DFT results

Al$_{3}$NP$_{2}$ in #186, at 5 GPa / PBEsol / volume per atom 16.1 Å^3/atom
CN$_{4}$Zr$_{5}$ in #187 / MACE-MPA-0 (machine-learned potential) / volume per atom 12.6 Å^3/atom
ordered Al$_{0.25}$Ga$_{0.75}$P in #156 / GFN1-xTB (tight binding) / volume per atom 22.2 Å^3/atom
ordered InP$_{0.25}$As$_{0.25}$Sb$_{0.5}$ in #8 / TM / volume per atom 30.5 Å^3/atom
KSe$_{4}$TaTl$_{2}$ in #121 / LDA / volume per atom 29.0 Å^3/atom
ordered CdS$_{0.25}$Te$_{0.25}$Se$_{0.5}$ in #7 / Stillinger-Weber (force field) / volume per atom 28.4 Å^3/atom
Cu$_{7}$Rh in #225 / AM05 / volume per atom 11.7 Å^3/atom
ordered Zn$_{0.5}$Cd$_{0.5}$Se in #8 / LDA+U / volume per atom 23.9 Å^3/atom
ordered ZnMo$_{0.5}$W$_{0.5}$S$_{4}$ in #3 / r2SCAN+rVV10 / volume per atom 20.5 Å^3/atom
Ba$_{2}$Cl$_{2}$FH in #115 / r2SCAN / volume per atom 23.3 Å^3/atom
AlLi$_{2}$Zn$_{3}$ in #166 / PET-MAD-S 1.6 (machine-learned potential) / volume per atom 15.8 Å^3/atom
HfNbO4 in I-4m2, at 8 GPa / vdW-DF3-opt2 / volume per atom 12.9 Å^3/atom
Al in #189 / r2SCAN / volume per atom 16.3 Å^3/atom; vs expt.: Al (Fm-3m): volume 16.41 Å³/atom (diffraction)
Ge$_{2}$Mo$_{5}$Ti in #115 / HSE06 / volume per atom 14.8 Å^3/atom
IO$_{6}$PtRb in #149 / PBEsol / volume per atom 16.5 Å^3/atom
Sb2S2Se in R-3m / r2SCAN+D3(BJ) / volume per atom 25.2 Å^3/atom